With r2SCAN, we obtain for hexagonal ZrPdSi (zirconium palladium silicide) (space group P-6m2) a ρ of 7.488 g cm⁻³, an average nearest-neighbor distance of 2.609 angstrom, a lattice parameter a of 4.241 angstrom, a unit-cell edge length c of 3.213 angstrom and a mean distance between the zirconium site and the 14 closest atoms of 2.969 angstrom.
With LDA, we obtain for VCdBr4 (space group C2/m) an electron band mass of 0.29 m_0.
In the lab, unstrained Co2MnGa (Fm-3m) shows a band gap of 0 eV (a metal, no gap). With WC, we obtain for Heusler Co2MnGa (space group Fm-3m) (+2% biaxial strain in the (111) plane, other dimensions held) a calculated bandgap energy of 0.00 eV.
Calculations on monoclinic ordered Sn0.25Si0.75 (space group P2/m) with HSE06 yield a calculated bandgap energy of 0.61 eV.